{"formula": "AsCuHg", "sg": "P4/nmm", "case": "external pressure of 1.5 GPa", "xc": "PBEsol", "volume [Å^3/atom]": 18}
{"formula": "LaRe₂SiV", "sg": "C2/m", "xc": "PBE", "maximum atom-resolved spin moment [μ_B]": 1.250}
{"formula": "ordered Sc₀.₈Al₀.₂N", "sg": "R3̄m", "case": "+1% (0001) biaxial strain", "xc": "LDA", "volume [Å^3/atom]": 10}
{"formula": "Mg7ZnO8", "sg": "P2/m", "xc": "PBEsol", "computed bandgap [eV]": 3.6}
{"formula": "Li₃PS₂Se₂", "sg": "P4̄2₁m", "case": "Cmm2 configuration, 29% heteroatomic pairs", "xc": "LDA", "remark": "doubtful: the cells may differ in a second way, such as a distortion that only some of them made, so their differences needn't come from the stated change", "volume [Å^3/atom]": 20}
{"formula": "AgCuZr₄", "sg": "C2/m", "case": "+2.25% (010) biaxial strain", "xc": "r2SCAN", "distance from Cu to its farthest first-shell neighbor [Å]": 3.337, "(010) out-of-plane strain [%]": -1.936}
{"formula": "Cd₅S₆Zn", "sg": "P3m1", "case": "-0.5% (0001) biaxial strain", "xc": "PBEsol", "volume [Å^3/atom]": 24}
{"formula": "MgZnO2", "sg": "R-3m", "xc": "HSE06@PBE", "computed smallest direct gap [eV]": 4.845, "measured": "MgZnO2 (alloy, P63mc): band gap 4.5 eV (film)"}
{"formula": "ordered Ge₀.₂Si₀.₈C", "sg": "I4̄m2", "xc": "PBEsol", "polycrystalline shear modulus in the Voigt-Reuss-Hill approximation [GPa]": 178.4, "Young's modulus E in the Hill approximation [GPa]": 419.1, "c11 [GPa]": 487.7, "c12 [GPa]": 24.10, "c13 [GPa]": 133.7}
{"formula": "GeC", "sg": "Cm", "case": "+1.2% uniaxial strain along [010]", "xc": "PBE", "density of states within about 0.2 eV of the Fermi energy [states/eV per atom]": 0.162, "strain energy [meV atom⁻¹]": 1.658, "uniaxial tensile stress (negative in compression) [GPa]": 3.415}
{"formula": "FeNiPt₂", "sg": "Cmmm", "case": "+2% (001) biaxial strain", "xc": "PBE", "magnetization M [μ_B/atom]": 0.0}
{"formula": "Cd3SSeTe", "sg": "P3m1", "case": "-1.5% biaxial strain in the (0001) plane", "xc": "r2SCAN", "lowest optical phonon frequency at Γ (imaginary shown as negative) [cm-1]": 26.00}
{"formula": "FeCo3Ni", "sg": "Cm", "case": "-2.25% biaxial strain in the (001) plane, other dimensions held", "xc": "PBEsol", "average distance from each atom to its closest neighbor [Å]": 2.397, "min. Co–1NN distance [Å]": 2.395, "distance from Co to its farthest first-shell neighbor [Å]": 2.471}
{"formula": "AgAlCu₂", "sg": "P3m1", "case": "fixed AgCu₂Sn cell", "xc": "PBE", "computed bandgap [eV]": 0.0}
{"formula": "Al₂As₄Ga₃P", "sg": "R3m", "xc": "PBE", "computed smallest direct gap [eV]": 0.717}
{"formula": "ordered Ga₀.₅Al₀.₅P", "sg": "P3m1", "case": "under uniaxial strain of -3% in the [112̄0] direction", "xc": "PET-OMat-S+D3(BJ) (machine-learned potential)", "strain energy [meV atom⁻¹]": 7.876, "uniaxial tensile stress (negative in compression) [GPa]": -4.191}